Simulation summary

Within PBE+D3, Bi2In3Sb (Pmm2) (under biaxial strain of -1% in the (001) plane) is found to have a volume of 30.3 Å³ per atom.
Within PBE, Hf4CN3 (R-3m) (+1% uniaxial strain along [0001]) is found to have a density of states within about 0.2 eV of the Fermi level of 0.270 states/eV per atom.
Within PBE, a sheet of Ga2SSeTe (on the lattice of Sb2SSeTe) is found to have a computed band gap of 0.00 eV.
Within rigid-ion Morse (force field), theta-Al2O3 (C2/m) (uniaxial [010] strain of +4.5%) is found to have a volume of 9.1 Å³ per atom. In experiments on unstrained Al2O3 (C2/m), the volume is 9.37 Å³/atom (diffraction).
O4Se2Si3 (C2) was studied in LDA (remark: doubtful: it includes the strain energy of another functional's geometry), where its energy of formation equals -2.08 eV per atom.
AuGa (Pnma) was studied in PBE, where its density of states within about 0.2 eV of the Fermi level equals 0.273 states/eV per atom.
Gd2Os3Ga8Al2 (P4/mbm) was studied in PBE+U, where its volume equals 17.3 Å³ per atom.
Within optB88-vdW, hexagonal BaTiO3 (P63/mmc) is found to have a computed band gap of 1.74 eV. As measured, BaTiO3 (perovskite, P4mm) has a band gap of 3.3 eV (approximate).
Within PBEsol, vacancy-ordered double perovskite Rb2PtCl6 (Fm-3m) is found to have a static permittivity of 6.4.
MoO6W (P4/nmm) was studied in PBE, where its lattice constant a equals 5.329 Å, its lattice constant c equals 8.149 Å, its density equals 5.392 g/cm³ and its mean distance to the nearest neighbour equals 1.823 Å.
CHfSiTi (R3m) (under biaxial strain of +1.5% in the (0001) plane) was studied in SCAN, where its density of states within about 0.2 eV of the Fermi level equals 0.412 states/eV per atom and its mean Fermi velocity equals 4.920 10⁵ m/s.
Within LDA, KTiPI (R3m) is found to have a volume of 25.0 Å³ per atom.
Al2As3In4P3 (Cm) was studied in LDA, where its hole mass (harmonic mean over directions) equals 0.141 m_e.
Within PBEsol, C15 Fe2Zr (Fd-3m) is found to have an elastic constant C44 of 88.46 GPa, a largest spin moment on one atom of 1.730 μB, a Poisson's ratio (Hill average) of 0.314, a longitudinal speed of sound in a polycrystal of 5.808 km/s, a transverse speed of sound in a polycrystal of 3.026 km/s and an elastic Debye temperature of 420.1 K. When it is measured, the ordered moment is 1.56 μB (MgCu2 type, for Fe), the Poisson's ratio is 0.26 (polycrystal, derived from the sound-velocity E and G of Okada et al.), the longitudinal speed of sound is 5.67 km/s (on a polycrystal), the transverse speed of sound is 3.14 km/s (on a polycrystal) and the Debye temperature is 432 K (polycrystal, from elastic constants, from sound velocities).
BaO (P4/nmm) (using the PbO cell parameters) was studied in PBE+D3(BJ), where its hole mass (harmonic mean over directions) equals 1.508 m_e, its elastic constant C11 equals 41.00 GPa, its elastic constant C12 equals 130.2 GPa, its elastic constant C13 equals 44.41 GPa and its elastic constant C33 equals 17.23 GPa.
Within PBE, Ge3Si3N8 (Pm) is found to have a lattice constant a of 7.875 Å, a lattice constant b of 3.014 Å, a lattice constant c of 7.881 Å, a density of 4.228 g/cm³, a mean distance to the nearest neighbour of 1.772 Å and a β of the conventional cell of 119.6 °.
MgO2Zn (Pmc2_1) (uniaxial [100] strain of -1.6%) was studied in rigid-ion Morse (force field) (remark: without LO-TO splitting), where its top optical phonon equals 646 cm⁻¹.
C2NbSi (P3m1) was studied in MACE-MPA-0 (machine-learned potential), where its energy of formation equals -0.06 eV per atom.
Within PBEsol, Ga3InN6Sc2 (Pm) (under biaxial strain of -0.75% in the (010) plane) (remark: doubtful) is found to have a hole mass (harmonic mean over directions) of 0.652 m_e.
tetragonal O3PbV (under biaxial strain of +1.5% in the (001) plane) was studied in r²SCAN, where its largest spin moment on one atom equals 0.988 μB, its energy relative to the unstrained cell equals 3.294 meV/atom and its mean in-plane stress, positive in tension equals 2.490 GPa.
Br3CsPb (Pm-3m) (using the CsPbI3 cell parameters) was studied in HSE06@PBE, where its computed smallest direct gap equals 2.843 eV.
Cu3NiPt2 (Cm) (under biaxial strain of -1% in the (001) plane) was studied in SevenNet-0 (machine-learned potential), where its volume equals 12.9 Å³ per atom.
CFe2In2Se (P4mm) (+1.6% (001) biaxial strain, out-of-plane dimension fixed) was studied in PET-OMat-S (machine-learned potential), where its energy relative to the unstrained cell equals 5.273 meV/atom and its mean in-plane stress, positive in tension equals 2.657 GPa.
C5GeSi4 (P3m1) was studied in HSE06@PBE, where its computed smallest direct gap equals 3.896 eV.